* NbGaP [P-62m]: SCAN (remark: doubtful: it includes the strain energy of another functional's geometry) formation energy -0.30 eV per atom
* ScCu3Se3 [R-3], ε_biax = -1.5% in the (0001) plane: GGA-PBEsol directional harmonic mean hole mass ⟨1/mh*⟩⁻¹ 0.275 mₑ, elastic strain energy 3.768 meV atom⁻¹, mean in-plane stress σ∥ (positive = tensile) -2.215 GPa
* ZrSnS4 [P2/m]: PBE+D3(BJ) bulk modulus K 36 GPa
* CaMnSi [P4/nmm]: MACE-MPA-0 (machine-learned potential) formation energy -0.39 eV per atom
* Ru2Si [Pnma]: r²SCAN mean atomic volume 13.0 A^3/atom
* TiTaRu2 [P4/mmm]: r²SCAN mean atomic volume 15.1 A^3/atom
* hexagonal close-packed calcium, hexagonal close-packed starting structure: MEAM (force field) mean atomic volume 43.5 A^3/atom [experiment: Ca (Fm-3m): volume 43.34 Å³/atom (diffraction)]
* TaNbC [P2/m]: PET-OMat-S (machine-learned potential) polycrystalline shear modulus in the Voigt-Reuss-Hill approximation 100.2 GPa, Hill Young's modulus EH 261.2 GPa, Poisson's ratio νH in the Hill approximation 0.303, vL (polycrystal) 5.624 km/s, polycrystalline shear wave velocity 2.992 km/s, θD^el 411.7 K
* WMoS3Se [P3m1]: PBE+D3(BJ) directional harmonic mean hole mass ⟨1/mh*⟩⁻¹ 0.813 mₑ
* HfTaSi [Pnma]: PET-OMat-S (machine-learned potential) formation energy -0.68 eV per atom
* Ru3PtRh2 [P3m1], ε_biax = -1% in the (0001) plane: GGA-PBE (remark: doubtful: it includes the strain energy of another functional's geometry) elastic strain energy 27.20 meV atom⁻¹
* Ge2N2O [Cmc2_1]: GGA-PBE formation energy -0.49 eV per atom
* HfSSe, sheet: GGA-PBE (remark: doubtful: the result may owe much to the strain of another method's geometry) calculated minimum direct energy gap 0.748 eV
* Mg3Zn3Ga4N8 [C2], on the lattice of Mg3Zn3Al4N8: GGA-PBEsol electron effective mass 0.15 mₑ
* Sc2AlB3N6 [P3m1], with the lattice vectors of Ga2AlB3N6: r2SCAN+rVV10 mean density of states in a window of roughly ±0.4 eV centred on EF 0.288 states/eV per atom
* TiNbRu4Al2 [P4/mmm], ε_biax = +2% in the (001) plane: vdW-DF mean density of states in a window of roughly ±0.2 eV centred on EF 0.660 states/eV per atom, elastic strain energy 13.11 meV atom⁻¹, mean in-plane stress σ∥ (positive = tensile) 6.790 GPa
* KLaNbRuO6 [F-43m], uniaxial strain ∥ [111]: -3%: GGA-PBEsol (remark: doubtful) mean density of states in a window of roughly ±0.2 eV centred on EF 0.386 states/eV per atom, DOS spin polarization near EF -28.40 %, largest atomic spin magnetic moment 0.485 Bohr magnetons
* scandium monotelluride [P6_3/mmc]: r²SCAN (remark: doubtful: the average over energy may be far from the value at the Fermi level itself, and can even change the other way) mean density of states in a window of roughly ±0.2 eV centred on EF 0.614 states/eV per atom
* Li2MnF4 [Cmmm]: PBE+U electron effective mass 0.61 mₑ
* zinc metasilicate [R32], uniaxial strain ∥ [0001]: +2.4%: rigid-ion Morse (force field) elastic strain energy 6.818 meV atom⁻¹, stress along the uniaxial loading direction (positive for tension) 10.14 GPa
* Fe2GeS2Se [Pc], uniaxial strain ∥ [001]: -0.8%: GGA-PBEsol calculated band gap 0.35 eV
* WMoN2 [Pmm2], +2% axial strain along [100] at fixed cross-section: r²SCAN calculated band gap 0.00 eV
* AlCu [P-6m2], (0001) in-plane biaxial strain of +2.4%, no out-of-plane cell relaxation: vdW-DF2 mean density of states in a window of roughly ±0.2 eV centred on EF 0.302 states/eV per atom, elastic strain energy 7.955 meV atom⁻¹, mean in-plane stress σ∥ (positive = tensile) 3.544 GPa
* K3InCl6 [Fm-3m]: GGA-PBEsol mean atomic volume 31.4 A^3/atom [experiment: K3InCl6 (P21/c): volume 27.65 Å³/atom (295 K, diffraction)]
* Nb2OC [Imm2]: GGA-PBE (remark: doubtful: it includes the strain energy of another functional's geometry) formation energy -1.16 eV per atom
* potassium hexachlorostannate [Fm-3m], +2.4% axial strain along [110] at fixed cross-section: r²SCAN calculated minimum direct energy gap 2.832 eV
* BaPbHf2O6 [P4/mmm], ε_biax = +1.6% in the (001) plane: GGA-PBEsol electron effective mass 0.42 mₑ
* Sc2AlGaN4 [P-1], P-1 order with 60% unlike pairs: r2SCAN+rVV10 (remark: doubtful: it includes the strain energy of another functional's geometry) ΔE relative to the Cm configuration -0.635 meV atom⁻¹
* Pb4Zn2SeTe5 [Pm], uniaxial strain ∥ [100]: +0.5%: LDA calculated band gap 0.52 eV
* Nb2TiMoS8 [Cm]: HSE calculated band gap 0.00 eV
* PbSnPSb [R3m]: PET-MAD-S 1.6 (machine-learned potential) (remark: doubtful: it includes the strain energy of another functional's geometry) formation energy 0.02 eV per atom
* CdZnTe2 [P-4m2]: PET-OMAD-S (machine-learned potential) mean atomic volume 31.0 A^3/atom